First-principles data

compound & space group & case & measured & functional & remark & result \\
\hline
cubic hafnium(IV) nitride & I-43d & under uniaxial strain of -1.5% in the [110] direction & unstrained Hf3N4 (I-43d): band gap = 2.05 eV (soft X-ray absorption and emission spectroscopy) & DFT-HSE06 & - & theoretical E_g^dir 1.906 eV \\
Ni3Sn-type Ni3In & - & (11-20) biaxial strain, ε = +3% & unstrained Ni3In (P63/mmc): band gap = 0 eV (a metal, no gap) & HISS & doubtful: the cell isn't fully relaxed & theoretical band-gap energy 0.0 eV \\
LiSrAs & P4/nmm & - & - & SOGGA & - & lowest optical phonon frequency at Γ (imaginary shown as negative) 91.94 cm-1 \\
PdPt3Te4 & C2/m & - & - & DFT-PBEsol & - & volume per atom 21 Å3/atom \\
TiTa2Cr & P4/mmm & - & - & DFT-r2SCAN & - & lowest optical phonon frequency at Γ (imaginary shown as negative) 68.93 cm-1 \\
B2NP & I-42d & (001) biaxial strain, ε = -3.6% & - & GFN1-xTB (tight binding) & - & volume per atom 8 Å3/atom \\
Mg4ZnO5 & Immm & at 2 GPa & - & DFT-r2SCAN & - & largest Mg–ligand distance in the first coordination shell 2.099 Å; volume strain ε_V -1.112 % \\
WRu3 & P6_3/mmc & - & - & DFT-HSE06 & without LO-TO splitting & ω_max(Γ) 255 cm-1 \\
TlGa3O4Cl4 & Fmm2 & - & - & HSE06+D3(BJ) & doubtful: the cell and its end members may not have kept one structure & mixing energy relative to TlOCl and GaOCl in the Pmmn structure 29.95 meV per atom \\
Cu2Ga2Te3S & C2 & - & - & HSE12s & - & theoretical band-gap energy 1.7 eV \\
KCdClBr2 & P21/m & - & - & DFT-r2SCAN & without LO-TO splitting & ω_max(Γ) 254 cm-1 \\
KAs4O6Cl & P6/mmm & - & - & DFT-r2SCAN & - & theoretical E_g^dir 3.998 eV \\